wurtzite BP (space group P63mc) (+0.5% biaxial strain in the (0001) plane) was studied in DFT-PBE, where its harmonic mean of the directional hole effective masses equals 0.362 m0, its total energy per atom referenced to zero strain equals 0.617 meV per atom and its half-trace of the in-plane stress tensor (compression negative) equals 2.243 GPa.
Within PBEsol+D3(BJ), Mg₂Zn₃O₅ (space group Cm) is found to have a harmonic mean of the directional hole effective masses of 0.776 m0.
Within BLYP+D3, Sr₂BrI₃ (space group P3m1) is found to have a harmonic mean of the directional hole effective masses of 0.748 m0.
YInGa₄N₆ (space group Cm) was studied in DFT-PBE (remark: doubtful), where its harmonic mean of the directional hole effective masses equals 1.276 m0.
Al₂PAs (space group Cm) (at 1.5 GPa) was studied in DFT-PBEsol, where its harmonic mean of the directional hole effective masses equals 0.295 m0.
Within DFT-PBE, brownmillerite Sr2In2O5 (space group Ima2) (+0.8% uniaxial strain along [100]) (remark: doubtful) is found to have a harmonic mean of the directional hole effective masses of 0.781 m0.
Ba2H3NO6 (space group P-62m) (-1% uniaxial strain along [0001]) was studied in DFT-PBEsol, where its harmonic mean of the directional hole effective masses equals 1.249 m0, its total energy per atom referenced to zero strain equals 0.407 meV per atom and its applied uniaxial stress (σ > 0 for tension) equals -0.786 GPa.
Cd₄SnGeSi₂N₈ (space group P1) (on the lattice of Zn4SnGeSi2N8) was studied in PBE+D3, where its harmonic mean of the directional hole effective masses equals 1.409 m0.
Within DFT-PBEsol, cubic Ca₃PCl₃ (on the lattice of Ca3AsCl3) is found to have a harmonic mean of the directional hole effective masses of 0.430 m0.
Within DFT-PBEsol, Al₃GaO₆ (space group R3) (+2% biaxial strain in the (0001) plane, other dimensions held) is found to have a harmonic mean of the directional hole effective masses of 2.071 m0, a total energy per atom referenced to zero strain of 12.28 meV per atom and a half-trace of the in-plane stress tensor (compression negative) of 11.15 GPa.
As measured, unstrained SiC (3C, F-43m) has a hole mass of 0.45 m_e. Within LDA (VWN), zincblende silicon carbide (+1% uniaxial strain along [110]) is found to have a harmonic mean of the directional hole effective masses of 0.499 m0.
Na2TaNbO6 (space group R3) (at 4 GPa) was studied in DFT-PBEsol (remark: doubtful), where its harmonic mean of the directional hole effective masses equals 5.106 m0.
As measured, WS2 (single-layer 2H, P63/mmc) has a hole mass of 0.45 m_e (monolayer, doped, 85 K, ARPES). tungsten disulfide (WS₂) (space group P6₃/mmc) (+0.75% uniaxial strain along [1-100]) was studied in PBE+D3(BJ), where its harmonic mean of the directional hole effective masses equals 0.622 m0, its total energy per atom referenced to zero strain equals 0.704 meV per atom and its applied uniaxial stress (σ > 0 for tension) equals 1.803 GPa.
otavite (cadmium carbonate) (space group R3̄c) (+1.5% biaxial strain in the (0001) plane) was studied in rVV10, where its harmonic mean of the directional hole effective masses equals 1.702 m0, its total energy per atom referenced to zero strain equals 2.374 meV per atom and its half-trace of the in-plane stress tensor (compression negative) equals 2.319 GPa.
Within DFT-PBE, BaPt₂Se₃ (space group P4₁2₁2) (on the lattice of BaPt2S3) (remark: doubtful) is found to have a harmonic mean of the directional hole effective masses of 2.031 m0.
Ge₂SSe (space group Pmn2₁) was studied in DFT (LDA) (remark: doubtful), where its harmonic mean of the directional hole effective masses equals 0.486 m0.